{"compound": "orthorhombic InAl3P2As2", "space_group": "No. 38", "system": "uniaxially strained by +1.2% along [100]", "method": "PBE0", "calculated min. direct gap [eV]": 2.745}
{"compound": "orthorhombic LaPd4Pt", "space_group": "No. 65", "method": "r2SCAN", "average volume per atom [Å3/atom]": 18.4}
{"compound": "orthorhombic BaSrZnF6", "space_group": "No. 44", "method": "GLLB-SC", "remark": "doubtful", "hole effective mass m_h* harmonically averaged over directions [m_0]": 3.475}
{"compound": "cubic Ba2IrNiO6", "space_group": "No. 225", "method": "r2SCAN", "average volume per atom [Å3/atom]": 13.0}
{"compound": "rhombohedral rubidium niobate", "space_group": "No. 160", "method": "LDA", "remark": "without LO-TO splitting", "maximum zone-center phonon frequency (no LO-TO splitting) [cm^-1]": 541}
{"compound": "tetragonal BaZn4Ge2Si", "space_group": "No. 123", "method": "r2SCAN", "ρ(300 K) [micro-ohm cm]": 44.3}
{"compound": "Ga3AlN2P2", "space_group": "Cm", "method": "PET-OMAD-S (machine-learned potential)", "lowest ω_opt(Γ) (< 0 if imaginary) [cm^-1]": 77.64}
{"compound": "cubic HfNbMo2", "space_group": "No. 225", "method": "PBEsol", "density of states within about 0.2 eV of the Fermi energy [states/eV per atom]": 1.100, "mean Fermi speed [10⁵ m/s]": 5.470, "Voigt–Reuss–Hill shear modulus [GPa]": 49.94, "isotropic Young's modulus in the Voigt–Reuss–Hill (VRH) scheme [GPa]": 138.3, "elastic constant C11 [GPa]": 301.4, "elastic constant C12 [GPa]": 150.3}
{"compound": "orthorhombic ZrVN2", "space_group": "No. 51", "method": "SevenNet-0 (machine-learned potential)", "bulk modulus K [GPa]": 324}
{"compound": "TiAg2In", "space_group": "F-43m", "method": "r2SCAN", "average volume per atom [Å3/atom]": 18.1}
{"compound": "tetragonal TaNb4", "space_group": "No. 139", "method": "r2SCAN", "ρ(300 K) [micro-ohm cm]": 22.4}
{"compound": "orthorhombic ScGaAl2N4", "space_group": "No. 65", "system": "biaxially strained by -1% in the (100) plane", "method": "mBEEF", "E_strain [meV/atom]": 4.254, "average in-plane stress (tensile positive) [GPa]": -6.312}
{"compound": "rhombohedral copper monoxide", "space_group": "No. 160", "method": "PET-OMAD-S (machine-learned potential)", "average volume per atom [Å3/atom]": 11.0, "expt.": "CuO (C2/c): volume 9.85 Å³/atom (diffraction)"}
{"compound": "tetragonal In2GaAlSb4", "space_group": "No. 115", "method": "PBEsol", "bulk modulus K [GPa]": 46}
{"compound": "monoclinic TaNbV3", "space_group": "No. 8", "system": "under 9 GPa pressure", "method": "HSE06", "calculated E_gap [eV]": 0.00}
{"compound": "tetragonal CaAg2Ge2", "space_group": "No. 139", "system": "+2% [110] uniaxial strain, lateral dimensions fixed", "method": "PET-MAD-S 1.6 (machine-learned potential)", "remark": "without LO-TO splitting", "maximum zone-center phonon frequency (no LO-TO splitting) [cm^-1]": 256}